DFT results

[r²SCAN] fcc cobalt, N_{i}⁰ defect, 27 atoms/cell: maximum host-atom displacement = 0.103 Å
[LDA] tetrataenite (FeNi): magnetization M = 1.5 μB per atom [measured: Fe0.5Ni0.5 (alloy, Fm-3m): saturation moment per atom 1.65 μB (magnetisation)]
[LDA] D019 SnMg3, (0001) face, 5.2-Å-thick slab: electron work function = 3.6 eV
[LDA] fluorite-type nickel disilicide, (111) face, 12.4-Å-thick slab: density of states within about 0.2 eV of the Fermi energy = 0.314 states/eV per atom
[GGA-PBE] fcc silver, C_{i}⁰ defect, 27-atom supercell, elemental reference states (remark: doubtful): ΔE_f = 3.9 eV
[PBE+D3(BJ)] 2H-WSe2 (P63/mmc), neutral W vacancy, 24-atom cell, Se-rich: ΔE_f = 3.2 eV
[MACE-MPA-0 (machine-learned potential)] ordered Mg2Sn0.5Si0.5 (No. 123): Γ-point frequency of the computational cell's topmost phonon branch = 261.2 cm⁻¹
[r²SCAN] NaPt3B (P6/mmm), neutral Na vacancy (14-fold site), 30-atom cell: mean outward relaxation of the nearest neighbours around the defect = -0.049 Å, maximum host-atom displacement = 0.422 Å
[r2SCAN+rVV10] Pd3B (No. 62), (001) face, 4.8-Å-thick slab: calculated energy band gap = 0.0 eV [measured: bulk Pd3B (Pnma): band gap 0 eV (metallic, no gap)]
[GGA-PBEsol] TiMoN2 (P-6m2), (11-20) surface, 5.7 Å film: density of states within about 0.2 eV of the Fermi energy = 0.722 states/eV per atom
[SevenNet-0 (machine-learned potential)] ordered Hf0.75Zr0.25O2 (No. 71): formation energy from the elements = -3.5 eV atom⁻¹
[GGA-PBEsol] InBPSb (No. 156), (11-20) face, 3.9-Å-thick slab: CBM depth below vacuum = 4.3 eV
[GGA-PBE] GaSe (P63/mmc), (11-20) surface, 5.8 Å film: density of states within about 0.4 eV of the Fermi energy = 0.314 states/eV per atom
[GGA-PBEsol] Cd9TeSe8 (Cm), close pair (remark: doubtful: it includes the strain energy of another functional's geometry): defect pairing energy (negative when pairing is favourable) = 0.006 eV
[PBE+D3(BJ)] ordered SnS1.25Se0.75 (No. 6), two-dimensional (2D) nanosheet, 1 layer thick: formation energy from the elements = -0.4 eV atom⁻¹
[HSE06] 2H-tin disulfide (No. 164), two-dimensional (2D) nanosheet, 4L: CBM depth below vacuum = 5.0 eV [measured: SnS2 (P-3m1): electron affinity 4.2 eV]
[LDA] nickel (No. 225), (001) face, 3.5-Å-thick slab: magnetization M = 0.7 μB per atom
[LDA] Janus SnSSe, two-dimensional (2D) nanosheet, 3L (remark: doubtful): CBM depth below vacuum = 5.4 eV
[LDA] Ni8CoFe3 (No. 10), V_{Fe}⁰ defect (next to 2 Co and 10 Ni), 24 atoms/cell: mean outward relaxation of the nearest neighbours around the defect = -0.021 Å, maximum host-atom displacement = 0.034 Å
[r²SCAN] RhPb2 (I4/mcm), (101) surface, 6.6 Å film: density of states within about 0.2 eV of the Fermi energy = 0.531 states/eV per atom
[RPBE] ordered MgSn0.5Ge0.5O3 (No. 146): calculated largest eigenvalue gap in the neighborhood of the Fermi level = 3.093 eV, calculated occupied-unoccupied gap = 3.093 eV
[MACE-MPA-0 (machine-learned potential)] CuPt-ordered In0.5Ga0.5As, C_{As} defect (next to 1 Ga and 3 In), 1/14 substitution: energy of substitution = 2.3 eV
[PBE0@PBE] B1 rubidium chloride, (001) face, 13.1-Å-thick slab: E_vac − E_VBM = 7.5 eV
[HSE06@PBE] rhombohedral germanium selenide (No. 160), (11-20) face, 7.8-Å-thick slab: calculated minimum direct band gap = 1.225 eV [measured: bulk GeSe (Pnma): smallest direct gap 1.15 eV (single crystal, room-temperature absorption)]